DFT results

When AgCu2SbTe4 (I-42m, No. 121) is calculated with DFT-PBEsol (remark: without LO-TO splitting), the top optical phonon is 185 cm⁻¹. We ran r2SCAN+SOC on CuIrMg4 (I422, No. 97) (external pressure of 10 GPa) and found that its density of states within about 0.2 eV of the Fermi level is 0.190 states/eV per atom. We ran ωB97X on AlCCl4CuO (P-1, No. 2) (remark: doubtful: the cell may not be fully relaxed) and found that its calculated band gap is 10.81 eV. When Al2Co2Ge (C2/m, No. 12) is calculated with DFT-PBEsol, the density of states within about 0.4 eV of the Fermi level is 0.610 states/eV per atom and the highest zone-centre vibration of the computed cell is 385.9 cm⁻¹. When Ba2Au2In (Immm) is calculated with DFT-r2SCAN, the energy of formation is -0.72 eV per atom. We ran vdW-DF-cx on C4CrSi2W (P3m1, No. 156) and found that its net moment is 0.22 μB per atom. When Nb5Ag (P4/mmm) is calculated with DFT-r2SCAN, the lowest optical phonon at the zone centre (negative if imaginary) is 64.81 cm⁻¹. We ran DFT-r2SCAN on ordered W0.5Mo0.5Al5 (P312, No. 149) and found that its density of states within about 0.4 eV of the Fermi level is 0.168 states/eV per atom. When CdMgSSe2Zn (Cc, No. 9) (+1.5% uniaxial strain parallel to [010]) is calculated with DFT-r2SCAN, the volume is 24.8 Å³ per atom. We ran PBEsol0 on In3GaP2As2 (P3m1) and found that its calculated smallest direct gap is 1.332 eV. When ordered AlP0.5As0.25Sb0.25 (R3m, No. 160) is calculated with DFT-PBEsol (remark: without LO-TO splitting), the top optical phonon is 429 cm⁻¹. When S5TeZn6 (Cm, No. 8) (uniaxial ε_[010] = +2%, ε⊥ = 0) is calculated with DD-RSH-CAM, the calculated band gap is 2.31 eV. We ran DFT-PBEsol on CuLaS3Sn (P2_1/m, No. 11) ((001) in-plane biaxial strain of +2%) and found that its longest distance from Cu to its first shell of neighbours is 2.492 Å and its strain normal to the (001) plane is -2.303 %. We ran DFT (LDA) on AgAu2Sn2 (P-3m1, No. 164) and found that its density of states within about 0.2 eV of the Fermi level is 0.341 states/eV per atom. As measured, AgCrO2 (R-3m) has a volume of 11.90 Å³/atom (diffraction). We ran MACE-MPA-0 (machine-learned potential) on AgCrO2 (Cmcm, No. 63) and found that its volume is 12.7 Å³ per atom. Measurements on MoO2 (monoclinic, P21/c) find a highest zone-centre phonon of 740 cm⁻¹ (film, Raman spectroscopy). When rutile MoO2 is calculated with MACE-MPA-0 (machine-learned potential) (remark: without LO-TO splitting), the top optical phonon is 601 cm⁻¹. We ran DFT-r2SCAN on ClCsF (I4/mmm, No. 139) and found that its energy of formation is -2.01 eV per atom. We ran DFT (LDA) on AlRh2Zn (Fm-3m, No. 225) and found that its density of states within about 0.2 eV of the Fermi level is 0.265 states/eV per atom and its mean Fermi velocity is 8.138 10⁵ m/s. When AlCu4Sc (F-43m, No. 216) is calculated with r2SCAN+rVV10, the energy of formation is -0.31 eV per atom. We ran DFT-PBEsol on In2Mn (P4/mmm, No. 123) and found that its bulk modulus is 78 GPa. We ran DFT-HSE06 on CuLaY4 (P4/mmm, No. 123) and found that its lowest optical phonon at the zone centre (negative if imaginary) is 44.91 cm⁻¹. When Ba3SrH4N4 (Imm2) is calculated with DFT-r2SCAN, the density is 4.438 g/cm³, the mean distance to the nearest neighbour is 1.531 Å, the lattice constant a is 5.519 Å, the lattice constant b is 11.62 Å, the lattice constant c is 6.533 Å and the mean distance from Sr to its 10 nearest neighbours is 2.845 Å. We ran WC on Lu4CS3 (I4/mmm) and found that its density of states within about 0.2 eV of the Fermi level is 0.281 states/eV per atom. Experimentally, SnS2 (phase not stated) has a band gap of 2.18 eV (bulk). When SnS2 (R-3m) is calculated with r2SCAN+D3(BJ), the calculated band gap is 1.71 eV. When AuPt5 (P4/mmm, No. 123) ((001) in-plane biaxial strain of +1.2%) is calculated with HSE12, the density of states within about 0.2 eV of the Fermi level is 0.846 states/eV per atom, the energy relative to the unstrained cell is 2.397 meV/atom and the mean in-plane stress, positive in tension is 0.854 GPa. We ran PBEsol+SOC on AsBaMn (P4/nmm, No. 129) and found that its net moment is 0.60 μB per atom. We ran DFT-PBEsol on Li2Al2Se3Te (C2) and found that its mean electronic relative permittivity is 5.479 and its long-wavelength refractive index (mean over directions) is 2.341. We ran DFT-r2SCAN on Ba2F6Zn (P-3m1, No. 164) (remark: doubtful) and found that its hole mass (harmonic mean over directions) is 3.511 m_e. We ran DFT-PBEsol on GePb2Si2C4Sn (P1) (remark: doubtful) and found that its static permittivity is 20.7. We ran rev-vdW-DF2 on Ir2SiZn (P4/mmm, No. 123) and found that its density of states within about 0.2 eV of the Fermi level is 0.357 states/eV per atom. We ran r2SCAN-L on ordered Ge0.75Si0.25 (P-4m2, No. 115) (-1.5% uniaxial strain parallel to [001]) and found that its energy relative to the unstrained cell is 2.856 meV/atom and its uniaxial stress, positive in tension is -2.045 GPa. We ran DFT-HSE06 on ordered Cu2Sn0.5Si0.5S3 (Cm, No. 8) ((001) in-plane biaxial strain of -1.2%) and found that its longest distance from Sn to its first shell of neighbours is 2.512 Å and its strain normal to the (001) plane is 0.746 %.